Calculated properties

crystal, symmetry, method, average volume per atom [Å³/atom], observed
HfMo2O8, P-31c, r2SCAN+rVV10, 15.2, -
cubic KNaMg₂F₆, "Fm3̄m, no. 225", r2SCAN+rVV10, 12.1, -
cubic CdZn₃S₄, "P4̄3m, no. 215", DFT (r2SCAN), 20.9, -
Sc3Ru4Sn, Im-3m, SCAN, 16.1, -
rhombohedral Ni₄O₃(O₂), "R3̄m, no. 166", r2SCAN+U, 9.2, -
orthorhombic MgHf₂N₃, "Cmmm, no. 65", DFT (r2SCAN), 11.2, -
Sb2O(SO4)2, C2, DFT (PBEsol), 14.1, Sb2O(SO4)2 (P41212): volume 14.23 Å³/atom (diffraction)
cubic Au₃VTe₄, "P4̄3m, no. 215", r2SCAN+rVV10, 29.4, -
L12 PdCu3, Pm-3m, DFT (r2SCAN), 12.4, volume 12.56 Å³/atom (diffraction)
tetragonal Ni₃InGa₂, "P4/mmm, no. 123", DFT (PBEsol), 12.9, -
monoclinic Sn₃TeS₆, "C2, no. 5", vdW-DF3-opt2, 25.6, -
MnCo2Ga4, P4/mmm, DFT (r2SCAN), 13.7, -